Computed values

1. In<sub>2</sub>S<sub>2</sub>Se (R-3m, No. 166): rVV10 (remark: without LO-TO splitting) highest Γ-point phonon frequency 265 1/cm
2. CaSnAs2 (I-42d): DFT (LDA) (remark: doubtful: the cell is unstable against strain in DFT) elastic stiffness constant C<sub>11</sub> 105.0 GPa, elastic stiffness constant C<sub>12</sub> 44.05 GPa, elastic stiffness constant C<sub>13</sub> 33.01 GPa, elastic stiffness constant C<sub>33</sub> 24.85 GPa, elastic stiffness constant C<sub>44</sub> 12.73 GPa
3. BaLaCu<sub>2</sub>Ge<sub>2</sub> (P4mm, No. 99): PET-OMAD-S (machine-learned potential) bulk modulus K 40 GPa
4. Mg<sub>2</sub>Zn<sub>5</sub>S<sub>5</sub>Te<sub>2</sub> (R3m, No. 160): DFT (r2SCAN) m<sub>h</sub>* (harmonic average over directions) 0.336 m₀
5. Ga<sub>3</sub>AlSb<sub>4</sub> (Amm2, No. 38), +2.4% uniaxial strain along [001], other dimensions held: PET-OMAD-S (machine-learned potential) strain energy E<sub>s</sub> 3.664 meV per atom, uniaxial stress (tension positive) 1.701 GPa
6. Sr<sub>2</sub>ScTaO<sub>6</sub> (I4/m, No. 87): hybrid DFT (HSE06) calculated smallest direct gap 5.093 eV
7. CaCu<sub>2</sub>Ag<sub>2</sub> (I4/mmm, No. 139): hybrid DFT (HSE06) (remark: doubtful: it includes the strain energy of another functional's geometry) ΔH<sub>f</sub> -0.05 eV atom⁻¹
8. Mg<sub>4</sub>CuAg<sub>2</sub> (R-3m, No. 166): r²SCAN+SOC atomic volume 19.0 Å^3/atom
9. Si (C2/m), at 0.5 GPa: DFT (r2SCAN) min. optical phonon freq. at Γ (imag. as negative) 97.62 1/cm, average lattice thermal conductivity at room temperature 64.28 W m-1 K-1, mean phonon thermal conductivity κ<sub>ph</sub> at room temperature, excluding phonon-isotope scattering 66.90 W m-1 K-1; vs experimental value: Si (Fd-3m) at ambient pressure: thermal conductivity 156 W/(m K) (300 K, handbook value)
10. In2AlAs3 (P-3m1): PET-MAD-S 1.6 (machine-learned potential) min. optical phonon freq. at Γ (imag. as negative) 52.69 1/cm
11. Zr<sub>3</sub>C (Immm, No. 71), on the lattice of Ti3C: SCAN+rVV10 electronic density of states near the Fermi level (within about 0.2 eV) 0.780 states/eV per atom, mean Fermi velocity ⟨v<sub>F</sub>⟩ 3.770 10⁵ m/s
12. AgZnGaS<sub>3</sub> (Cm, No. 8): r²SCAN+D4 (remark: doubtful) m<sub>h</sub>* (harmonic average over directions) 1.156 m₀
13. BaRhO<sub>6</sub>I (P312, No. 149), +2.25% shear strain between [11-20] and [0001]: DFT (r2SCAN) min. optical phonon freq. at Γ (imag. as negative) 84.26 1/cm, mean clamped-ion dielectric constant 4.323, isotropically averaged refractive index n(λ → ∞) 2.079
14. BaMgO<sub>2</sub> (P3<sub>1</sub>21, No. 152): DFT (r2SCAN) crystallographic density D<sub>x</sub> 4.735 g/cc, ⟨d<sub>NN</sub>⟩ 2.132 angstrom, cell length a 5.902 angstrom, lattice parameter c 6.753 angstrom, average Mg-site bond length (4 nearest neighbors) 1.967 angstrom
15. CaAgRhH<sub>6</sub> (F-43m, No. 216), -0.75% uniaxial strain along [001]: DFT (r2SCAN) (remark: without LO-TO splitting) highest Γ-point phonon frequency 1958 1/cm
16. Rb<sub>2</sub>SeBr<sub>4</sub> (I4/mmm, No. 139), +2% biaxial strain in the (110) plane, other dimensions held: hybrid DFT (HSE06) calculated smallest direct gap 2.984 eV
17. Co<sub>2</sub>Ni<sub>2</sub>GeSi (P4mm, No. 99): PBEsol+DMFT calculated E<sub>g</sub> 0.00 eV
18. silica (C222<sub>1</sub>, No. 20), +1.2% shear strain between [100] and [010]: hybrid DFT (HSE06) calculated smallest direct gap 7.520 eV; vs experimental value: unstrained SiO2 (P42/mnm): optical gap 8.75 eV (single crystal, 290 K, optical absorption threshold)
19. Rh<sub>3</sub>PtGa<sub>2</sub> (P2/m, No. 10): hybrid DFT (HSE06) ΔH<sub>f</sub> -0.64 eV atom⁻¹
20. FeIn<sub>2</sub> (Fmmm, No. 69): DFT (PBEsol) (remark: not the ground state) ΔH<sub>f</sub> 0.08 eV atom⁻¹
21. Bi<sub>3</sub>SbSe<sub>3</sub>Te<sub>3</sub> (R3m, No. 160): GFN1-xTB (tight binding) atomic volume 27.7 Å^3/atom
22. CSi5 (Imm2): hybrid DFT (HSE06) (remark: doubtful) calculated smallest direct gap 0.314 eV
23. Sc3AlN4 (Pm-3m): DFT (PBEsol) atomic volume 10.6 Å^3/atom
24. BaCdH<sub>2</sub>O<sub>2</sub>At<sub>2</sub> (Cm, No. 8): hybrid DFT (HSE06) calculated smallest direct gap 2.966 eV
25. GaGeAs (R-3m): DFT (PBEsol) min. optical phonon freq. at Γ (imag. as negative) 45.83 1/cm
26. LaMoN<sub>2</sub> (P4/mmm, No. 123): DFT (r2SCAN) ΔH<sub>f</sub> -1.17 eV atom⁻¹
27. Ga<sub>4</sub>Al<sub>2</sub>Sb<sub>3</sub>P<sub>3</sub> (P3m1, No. 156): PET-OMAD-S (machine-learned potential) min. optical phonon freq. at Γ (imag. as negative) 31.89 1/cm, average lattice thermal conductivity at room temperature 11.76 W m-1 K-1, lattice thermal conductivity κ<sub>⊥</sub> (normal to c) at room temperature 13.96 W m-1 K-1, c-axis lattice thermal conductivity at room temperature 7.358 W m-1 K-1, mean phonon thermal conductivity κ<sub>ph</sub> at room temperature, excluding phonon-isotope scattering 11.96 W m-1 K-1
28. Hf<sub>3</sub>ZrCN<sub>3</sub> (Pm-3m, No. 221): hybrid DFT (HSE06) Hill-averaged Poisson ratio 0.208, speed of sound (longitudinal, polycrystalline) 6.740 km s⁻¹, speed of sound (shear waves, polycrystal) 4.091 km s⁻¹, Debye temperature Θ<sub>D</sub> from the average sound velocity 590.1 K
29. paramontroseite vanadium dioxide (Pnma, No. 62): r²SCAN+rVV10 atomic volume 10.3 Å^3/atom; vs experimental value: volume 11.21 Å³/atom (diffraction)
30. orthorhombic LaGaO3 (Pnma), +3.6% shear strain between [100] and [010]: DFT (r2SCAN) (remark: doubtful) strain energy E<sub>s</sub> 3.372 meV per atom, τ 2.486 GPa
31. La2InGa3Al4 (Amm2), +1.6% uniaxial strain along [001]: hybrid DFT (HSE06) atomic volume 21.5 Å^3/atom
32. TaNbPd<sub>2</sub> (P4/mmm, No. 123): rMS-RPBEl ΔH<sub>f</sub> -0.35 eV atom⁻¹